Q: What does r²SCAN give for BaGa2As2 (P2/m)?
A: The BTE-calculated LTC along the a axis at 300 K using r2SCAN is 2.84 W/mK, the b-axis κl at T = 300 K obtained by solving the BTE with the r²SCAN functional is 3.94 W/mK, the c-axis lattice thermal conductivity at 300 K from the Boltzmann transport equation with r2SCAN is 2.66 W/mK, the κ-weighted median phonon MFP (r2SCAN, BTE, 300 K) is 34.8 nm, the average lattice thermal conductivity κL at 300 K without isotope scattering (Boltzmann transport equation, r2SCAN) is 3.18 W/mK and the τ_4ph⁻¹/τ_tot⁻¹ for heat-carrying modes (r2SCAN-BTE, T = 300 K) is 5.4 %.

Q: What does GGA-PBEsol give for the (10-11) surface of Hf2TaMn3 (P-3m1) (no spin)?
A: The specific surface energy is 3.16 J m-2.

Task: estimate the Boltzmann equation in r2SCAN+rVV10 result for aluminium monoselenide (P63/mmc).
Answer: proportion of κL due to wave-like phonon tunnelling at 300 K (Boltzmann equation, r2SCAN) 0.14 %, κph anisotropy ratio (max/min, 300 K, r2SCAN-BTE) 17.15, κ_lat along the lowest-conductivity axis (T = 300 K, BTE, r²SCAN) 2.00 W/mK, average frequency-normalised phonon linewidth at 300 K (Boltzmann transport, r2SCAN) 0.62 % and direction-averaged lattice contribution to the thermal conductivity at 300 K from Boltzmann transport theory at the r2SCAN level 23.54 W/mK

Task: estimate the HSE result for aluminium iodate (P63).
Answer: net magnetic moment μ 0.00 Bohr magnetons per atom

Task: estimate the r2SCAN+U+rVV10 result for LiMnCl3 (R-3).
Answer: formation energy from the elements -1.80 eV/atom

Task: estimate the r²SCAN result for CuMg2AlSe4 (I-42m).
Answer: electronic contribution to the dielectric constant from r2SCAN 5.41

Task: estimate the an optimally tuned hybrid result for calcium metavanadate (C2/m).
Answer: theoretical band gap Eg 5.23 eV

Task: estimate the r²SCAN result for TlV5Se8 (Cm).
Answer: theoretical band gap Eg 0.14 eV

Q: What does DD-r2SCANH with spin-orbit coupling give for SrIn2P2 (P63/mmc)?
A: The excess of the smallest direct bandgap over the fundamental bandgap at the DD-r2SCANH level is 0.00 eV.

Q: What does r²SCAN give for Sc3ZrO (R3m)?
A: The average volume per atom is 18.9 Å3/atom.

Q: What does HSE give for K2GeF6 (P-3m1)?
A: The highest Γ-point phonon frequency without LO–TO splitting (HSE06) is 613 1/cm, the band strength A of the most intense infrared absorption with the HSE06 hybrid functional is 576 km/mol per formula unit, the ΣI_IR/V (all modes, HSE06) is 12.34 km/mol per Å³, the HSE06 intensity of the strongest IR band as a share of the total IR intensity is 35 % and the ν (strongest IR line, HSE06) is 591 1/cm.
As measured, it has a highest zone-centre phonon of 630 cm⁻¹ (powder, Raman).

Q: What does r²SCAN give for Sc6SbSe4 (C2/m)?
A: The theoretical band gap Eg is 0.00 eV.